Simulation summary

compound  space group  case  functional  result  lab value
TlBi$_2$Te$_2$ (thallium bismuth telluride)  R$\bar{3}$m  -  r2SCAN+rVV10  mass per unit volume 8.47 g/cm³; energy above the convex hull of competing phases 42 meV atom⁻¹; cohesive energy per atom 2.73 eV per atom  -
BaBeS$_2$ (barium beryllium sulfide)  I$\bar{4}$2d  -  LDA  inverse absorption coefficient α⁻¹ at 30.4 nm from time-dependent density functional theory 101.1 nm; inverse absorption coefficient α⁻¹ at 58.4 nm from time-dependent density functional theory 8.9 nm; TDDFT reflectance at 30.4 nm 0.52 %; TDDFT reflectance at 58.4 nm 12.9 %; ratio of the absorption depth at 30.4 nm to that at 58.4 nm 11.3  -
RbSrAs  P63/mmc  -  r2SCAN+rVV10  atomic volume 31 A^3/atom  -
SrAl2O4  P21  -  HSE06  calculated E$_{gap}$ 6.0 eV  optical gap 6.5 eV (onset of fundamental absorption in VUV spectra)
delafossite CuCrO$_2$  -  -  a learned potential, at 300 K with vibrations, on a structure that the potential relaxed and DFT didn't  vibrationally corrected equilibrium volume at 300 K (machine learning interatomic potential) 10.93 A^3/atom  volume 10.91 Å³/atom (diffraction)
NbMoSn  Cmcm  -  r2SCAN  magnetic moment per atom 0.0 μB per atom  -
Rb2LiAlF6  R-3m  -  r2SCAN  optical permittivity ε$_{opt}$ 2.05; wavenumber of the lowest optical phonon at the Γ point 63 1/cm; highest zone-centre phonon wavenumber with the longitudinal-optical (LO) correction 664 1/cm; mean wavenumber of the polar vibrational modes 113 1/cm  -
Tl$_3$InCl$_4$ (thallium indium chloride)  R$\bar{3}$m  -  r2SCAN, of the electrons alone  optical birefringence 0.003; refractive index 2.340  -
KLiSiF$_6$  P$\bar{3}$1c  -  HSE06  calculated E$_{gap}$ 9.9 eV  -
LaBiS$_3$ (lanthanum bismuth sulfide)  P2$_1$/m  temperature: 300  Boltzmann equation in PET-MAD, on a structure that the potential relaxed and DFT didn't  fractional contribution of the wave-like channel to κ$_{ph}$ at T = 300 K from the BTE using a machine-learning potential (MLP) 23 %; 4-phonon scattering normalised by total scattering for heat-transporting modes at 300 K (phonon Boltzmann equation, MLFF) 8 %; thermal-conductivity-weighted median phonon mean free path at 300 K from the BTE with a machine-learning interatomic potential 12.0 nm  -
Ti3TlC  Pm-3m  -  anisotropic Eliashberg theory in PBEsol  anisotropic Eliashberg T$_c$ 0.0 K  -
BeGaBO4  I-4  -  the Bethe-Salpeter equation (on r2SCAN's bands)  S$_1$ exciton binding energy (BSE) 0.706 eV; energy offset ΔE of the lowest optically bright exciton from the lowest singlet state 0.000 meV; first bright exciton's total oscillator strength 2.69 per nm³; oscillator strength of the first bright exciton along its strongest polarization direction 4.0 per nm³; singlet–triplet exchange splitting of the lowest exciton 224.4 meV  -